Simulation summary

crystal & symmetry & case & measured & functional & remark & result \\
\hline
PtSe$_2$ & R$\bar{3}$m & - & PtSe2 (P-3m1): volume 20.18 Å³/atom (diffraction) & rev-vdW-DF2 & - & volume 23.1 Å³ per atom \\
Sr4SeSBr4 & C2/m & - & - & vdW-DF3-opt2 & - & energy of formation -2.34 eV per atom \\
C$_2$Hf$_3$O & P$\bar{3}$m1 & - & - & SevenNet-0 (machine-learned potential) & - & shear modulus (Hill average) 104.1 GPa; Young's modulus (Hill average) 271.7 GPa; elastic constant C11 391.8 GPa; elastic constant C12 178.3 GPa; elastic constant C13 151.5 GPa; elastic constant C33 346.4 GPa \\
hcp Ag & P6$_3$/mmc & (11$\bar{2}$0) in-plane biaxial strain of -1% & - & GFN1-xTB (tight binding) & without LO-TO splitting & top optical phonon 168 cm⁻¹ \\